According to r²SCAN+rVV10, lutetium scandium tantalum oxide (LuScTa2O8) (C2, #5) has a calculated minimum direct energy gap of 4.412 eV.

At the HSE06@PBE level, perovskite potassium zinc fluoride (-1% uniaxial strain along [001]) shows a calculated minimum direct energy gap of 7.863 eV.

At the PBE0 level, calcium gallium arsenide (Ca5Ga2As6) (Pbam, #55) (+2.4% biaxial strain in the (100) plane, other dimensions held) shows a calculated minimum direct energy gap of 1.456 eV.

At the PW91 level, a 2D sheet of ordered GaInSe0.5Te2.5 shows a calculated minimum direct energy gap of 0.348 eV.

According to r²SCAN, Hf2Ba2N3F3 (P-4m2, #115) has a calculated minimum direct energy gap of 2.583 eV.

At the GGA-PBEsol level, Pb2HfTiO6 (Pmm2) (+0.5% biaxial strain in the (100) plane) shows a calculated minimum direct energy gap of 2.312 eV.

Experimentally, CsCl (Pm-3m) has a band gap of 8.2 eV. According to HSEsol, rock-salt CsCl (Fm-3m) has a calculated minimum direct energy gap of 6.237 eV.

At the r²SCAN level, InAlPSb (R3m) shows a calculated minimum direct energy gap of 0.550 eV.

According to optB86b-vdW, ordered Ga0.6Al0.4As0.4Sb0.6 (Imm2, #44) (+5.4% shear strain between [001] and [010]) has a calculated minimum direct energy gap of 0.218 eV.

At the HSE06@PBE level, Mg2GeO2Se2 (Cm) shows a calculated minimum direct energy gap of 1.675 eV.

At the GGA-PBE level, intermetallic Cs4PtPd (R-3m, #166) shows a calculated minimum direct energy gap of 0.936 eV.

Experiment gives unstrained Si3N4 (P31c) an optical gap of 5.6 eV (powder, diffuse reflectance edge). According to GFN1-xTB (tight binding), alpha-Si3N4 (P31c) (+1.2% uniaxial strain along [0001]) has a calculated minimum direct energy gap of 4.866 eV.

At the LDA level, a 2D sheet of zirconium disulfide shows a calculated minimum direct energy gap of 1.534 eV.

In the lab, BaO (NaCl type, Fm-3m) shows a smallest direct gap of 3.98 eV (single crystal, 2 K, direct gap at X point). At the PBE+D3(BJ) level, NiAs-type BaO (P63/mmc) shows a calculated minimum direct energy gap of 2.484 eV.

At the BLYP level, lead titanium tin oxide (Pb2TiSnO6) (Fm-3m, #225) shows a calculated minimum direct energy gap of 2.178 eV.

In experiments on GaN (wurtzite, P63mc) at ambient pressure, the band gap is 3.4 eV (optical). At the GW (G0W0@PBE) level, gallium nitride (P63/mmc, #194) (at 6 GPa) shows a calculated minimum direct energy gap of 2.677 eV.

At the mBJ level, Sr2CdP2 (Ibam) (on the lattice of Sr2ZnP2) shows a calculated minimum direct energy gap of 1.690 eV.

According to HSE06, a 2D sheet of molybdenum disulfide (+1.6% uniaxial strain in its plane, at right angles to a shortest lattice vector, other dimensions held) has a calculated minimum direct energy gap of 2.046 eV.

According to GGA-PBEsol, In6P5As (P3m1) has a calculated minimum direct energy gap of 0.264 eV.

At the HSE06 level, ReSTe (F-43m) shows a calculated minimum direct energy gap of 1.145 eV.

At the GFN1-xTB (tight binding) level, Ag5FBr4 (I4/mmm, #139) shows a calculated minimum direct energy gap of 1.774 eV.

Measurements on BN (hexagonal (layered), P63/mmc) find a smallest direct gap of 6.42 eV (film, 300 K, photocurrent excitation spectroscopy). At the GW (G0W0@PBE) level, BN (P-6m2) (at 4 GPa) shows a calculated minimum direct energy gap of 6.046 eV.

According to GGA-PBEsol, lead zirconium titanium oxide (Pb3ZrTi2O9) (Pm, #6) has a calculated minimum direct energy gap of 2.221 eV.

According to PBE0, ordered Sn0.25Ge0.75Se (Pm, #6) (+3% biaxial strain in the (001) plane) has a calculated minimum direct energy gap of 2.052 eV.